First-principles data

When SrPtZn (space group Ima2, No. 46) is calculated with LDA (remark: doubtful: it includes the strain energy of another functional's geometry), the E_form is -0.50 eV atom⁻¹.
We ran PBEsol on ordered CdSe₀.₅Te₀.₅ (space group R3m, No. 160) and found that its E_form is -0.45 eV atom⁻¹.
When Nb2GeS (space group Imm2) is calculated with PBEsol, the E_form is -0.77 eV atom⁻¹.
We ran PBE on Dy₂Co₃Si₅ (space group C2/c, No. 15) and found that its E_form is -0.78 eV atom⁻¹.
When TiVS₄ (space group P3̄m1, No. 164) is calculated with PBE (remark: doubtful: it includes the strain energy of another functional's geometry), the E_form is -1.14 eV atom⁻¹.
When Ta₂CGe (space group R3̄m, No. 166) is calculated with PBEsol, the E_form is -0.44 eV atom⁻¹.
We ran PBEsol on CuInS2 (space group P3m1) (remark: doubtful: it includes the strain energy of another functional's geometry) and found that its E_form is -0.43 eV atom⁻¹. Measurements on CuInS2 (I-42d) find a formation enthalpy of -222 kJ/mol, or -0.574 eV per atom (give or take 0.034, from 902 to 1,110 K, by Knudsen-cell mass spectrometry).
We ran PBEsol on ordered PbZr₀.₅Ti₀.₅O₃ (space group P4/mmm, No. 123) (remark: doubtful: it includes the strain energy of another functional's geometry) and found that its E_form is -2.59 eV atom⁻¹.